Simulation summary

r2SCAN+D3(BJ) run on LaAlO3 (space group No. 74) finished: max. Γ phonon freq. (computed cell) = 778.6 cm⁻¹
GGA-PBE run on (11-20) WC-type MoN surface, film 8.6 angstroms in thickness finished: γ_surf = 1.83 J/m2
GGA-PBE run on B1 PbS, Se_S center, sublattice concentration 1/16 finished: a-axis lattice constant = 6.023 angstrom, average distance from the dopant site to its 6 nearest neighbors = 3.057 angstrom, volume change per atom = 0.676 %
GGA-PBEsol run on AgAlO2 (space group P63/mmc), (11-20) surface, 7.2 Å film finished: EA = 3.74 eV
SCAN run on NaZnF3 (space group No. 221) finished: cell volume per atom = 12.6 Å3/atom [experimental value: NaZnF3 (Pnma): volume = 11.72 Å³/atom (293 K, diffraction)]
GGA-PBE run on YSc2AlN4 (space group Cmmm) (remark: doubtful: the gap is so narrow that the bands may be inverted) finished: orientationally averaged effective hole mass (harmonic average) = 0.354 m0
TASK run on GeSi4C5 (space group No. 119) finished: calculated largest eigenvalue gap in the neighborhood of the Fermi level = 2.033 eV, calculated highest occupied to lowest unoccupied eigenvalue gap = 2.033 eV
GGA-PBE run on Al3InP4 (space group No. 215) finished: volumetric mass density = 3.003 g/cm3, mean nearest-neighbour distance = 2.414 angstrom, a-axis lattice constant = 5.612 angstrom, mean bond length at the In site for 4-fold coordination = 2.540 angstrom, mean bond length at the Al site for 4-fold coordination = 2.396 angstrom
PBE0 run on TiSnGe2O8 (space group No. 65) finished: calculated largest eigenvalue gap in the neighborhood of the Fermi level = 4.249 eV, calculated highest occupied to lowest unoccupied eigenvalue gap = 4.249 eV
GGA-PBEsol run on wolframite InTaO4 (space group P2/c) finished: volumetric mass density = 8.250 g/cm3, mean nearest-neighbour distance = 1.963 angstrom, a-axis lattice constant = 4.837 angstrom, lattice parameter b = 5.802 angstrom, cell parameter along the c axis = 5.161 angstrom, cell angle beta (conventional cell) = 91.27 deg [experimental value: a = 4.826, b = 5.775, c = 5.155 Å (wolframite, powder XRD, on the paper's own axes)]
GGA-PBE run on HfZrS2Te2, P_S center (next to 2 Hf and 1 Zr) in a sheet, sublattice concentration 1/12 (remark: doubtful: the k-mesh, or the interpolation on it, may be too coarse) finished: workfunction = 5.00 eV
GGA-PBEsol run on (11-20) TiMoAlC surface (space group No. 164), film 7.6 angstroms in thickness finished: γ_surf = 2.79 J/m2
rev-vdW-DF2 run on CoSO (space group No. 156), nanosheet, 1 monolayer (remark: doubtful) finished: workfunction = 5.44 eV
HSE06@PBE run on (11-20) Pb2SSe surface (space group No. 156), film 10.1 angstroms in thickness finished: calculated VBM–CBM gap = 1.98 eV [experimental value: bulk PbS0.5Se0.5 (alloy, Fm-3m): band gap = 0.33 eV (300 K)]
WC run on (100) ZnO surface (space group No. 136), film 5.5 angstroms in thickness finished: EA = 3.55 eV [experimental value: ZnO (P63mc): electron affinity = 4.5 eV]
GGA-PBEsol run on (10-10) ScHfSi surface (space group No. 194), film 12.1 angstroms in thickness finished: γ_surf = 1.76 J/m2
GGA-PBEsol run on InGaBP3 (space group No. 156), neutral V_Ga center, 24-atom simulation cell finished: average outward displacement of the defect's nearest neighbors = -0.241 angstrom, max. displacement of host atoms = 0.365 angstrom
r²SCAN run on Cu2SeTe (space group No. 25), neutral Se_i center, 32-atom simulation cell finished: density of states N(E) averaged over approximately EF ± 0.4 eV = 0.353 states/eV per atom
GGA-PBE run on Hf2TaNbTi4O16 (space group No. 44) (remark: doubtful: it includes the strain energy of another functional's geometry) finished: ΔH_mix relative to HfNbTi2O8 (Cmm2) and HfTaTi2O8 (Cmm2) = -2.861 meV per atom
AM05 run on Bi2Te3 (space group No. 166), nanosheet, 2 layers thick finished: EA = 4.35 eV [experimental value: Bi2Te3 (R-3m): electron affinity = 5.2 eV]
GGA-PBE run on MgO, film with its surfaces parallel to the (0001) planes, thickness of about 11 Å, with substitution of the outermost Mg by Zn finished: EA = 3.81 eV
PET-MAD-S 1.6+D3(BJ) (machine-learned potential) run on Bi4S4BrCl3 (space group Pm) finished: Hill-averaged shear modulus GH = 12.05 GPa, polycrystalline Young's modulus (Hill) = 31.13 GPa, max. Γ phonon freq. (computed cell) = 299.8 cm⁻¹, ΔH_mix relative to BiSBr (Pnma) and BiSCl (Pnma) = 1.391 meV per atom, Hill-averaged Poisson ratio = 0.292
r2SCAN+rVV10 run on HfZrP2Cl2 (space group No. 6), nanosheet, 2 layers thick (remark: doubtful) finished: ionization potential (IP) = 6.92 eV
r²SCAN run on Cd2HgZn2S5 (space group No. 160), neutral V_Cd center (site 2 of 2), 30-atom simulation cell (remark: doubtful: the moment doesn't fit the electron count, so bands are partly filled on this k-mesh) finished: calculated largest eigenvalue gap in the neighborhood of the Fermi level = 1.219 eV, calculated highest occupied to lowest unoccupied eigenvalue gap = 0.000 eV
GGA-PBEsol run on Ag2As2S3Se3 (space group No. 8) finished: cell volume per atom = 21.7 Å3/atom
MACE-MPA-0 (machine-learned potential) run on Cd2SSe (space group P3m1), Te substituting for Se (site 1 of 3), 1 in 9 finished: substitution energy = 0.51 eV
PET-OMat-S (machine-learned potential) run on HfTiGe2Si2 (space group C2) finished: E_form = -0.43 eV/atom
PBE0@PBE run on Hf2ZrS3Se3 (space group No. 156), neutral Zr_Hf center (site 1 of 2), 36-atom simulation cell finished: calculated largest eigenvalue gap in the neighborhood of the Fermi level = 2.148 eV, calculated highest occupied to lowest unoccupied eigenvalue gap = 2.148 eV
LDA run on (100) HfO2 surface (space group No. 137), film 5.3 angstroms in thickness finished: EA = 2.37 eV [experimental value: HfO2 (phase not stated): electron affinity = 2.5 eV]
GGA-PBE run on NaAlAsI (space group Fmmm), Se substituting for I, under +1% of biaxial strain in the (010) plane (on the ordered crystal's own axes), 12.5% Se finished: calculated largest eigenvalue gap in the neighborhood of the Fermi level = 1.132 eV, calculated highest occupied to lowest unoccupied eigenvalue gap = 0.000 eV
GGA-PBE run on B2 RuTi (space group Pm-3m), (110) surface, 8.6 Å film finished: calculated VBM–CBM gap = 0.00 eV [experimental value: bulk RuTi (B2, Pm-3m): band gap = 0 eV (a metal, no gap)]
r2SCAN+rVV10 run on TaNb3PN3 (space group No. 6) (remark: doubtful: the average over energy may be far from the value at the Fermi level itself, and can even change the other way) finished: density of states N(E) averaged over approximately EF ± 0.4 eV = 0.123 states/eV per atom